Q: What does r²SCAN give for V2GaSi [P63/mmc] (on the lattice of Ta2GaSi)?
A: The average distance from each atom to its closest neighbor is 2.531 angstrom and the avg. NN distance at the V site (6 neighbors) is 2.604 angstrom.

Task: estimate the PBEsol result for intermetallic NiCu4Ag4 [I4/mmm, tetragonal].
Answer: ΔH_f 0.13 eV/atom

Task: estimate the SevenNet-l3i5 (machine-learned potential) result for FeGa12 [Im-3] (remark: without LO-TO splitting).
Answer: maximum zone-center phonon frequency (no LO-TO splitting) 134 cm-1

In experiments on unstrained Pb0.8Sn0.2S (alloy, Pnma), the band gap is 1.22 eV (295 K, diffuse reflectance).
Task: estimate the GW (G0W0@r2SCAN) result for Pb4SnS5 [R-3m] (+2.25% shear strain between [11-20] and [1-100]).
Answer: calculated energy gap 0.29 eV

Q: What does MACE-MPA-0 (machine-learned potential) give for the lithium zinc scandium oxide LiZn2ScO4 [I-4, tetragonal]?
A: The configurational energy (I-42m ordering taken as zero) is -9.698 meV atom⁻¹.

Task: estimate the PBEsol result for intermetallic RuRh [Pmma, orthorhombic].
Answer: calculated energy gap 0.00 eV

Task: estimate the PBEsol result for MnCo7 [Fm-3m] (at 9 GPa).
Answer: mean atomic volume 10.0 A^3/atom

Q: What does PBEsol give for Na4C4P3N [Pmm2]?
A: The configurational energy (Fmm2 ordering taken as zero) is -18.11 meV atom⁻¹.

Task: estimate the PBEsol result for the potassium lithium strontium phosphide K2Li2SrP2 [R-3m, rhombohedral] (-1% isotropic strain within the (0001) plane).
Answer: strain-induced change in total energy 1.040 meV atom⁻¹ and mean in-plane stress σ_∥ (positive = tensile) -0.582 GPa

Q: What does WC give for intermetallic PuAl2 [Fd-3m, cubic] (remark: not the ground state)?
A: The spin polarization around the Fermi energy is 77.05 % and the maximum site-projected spin moment is 4.960 μ_B.

Q: What does PBEsol give for the barium cobalt nickel antimonide Ba2CoNiSb2 [P-6m2, hexagonal]?
A: The net magnetic moment μ is 0.25 μB/atom.

Task: estimate the WC result for intermetallic Rb2Au6SnPb [R3m, rhombohedral] (remark: doubtful: it includes the strain energy of another functional's geometry).
Answer: ΔH_f -0.09 eV/atom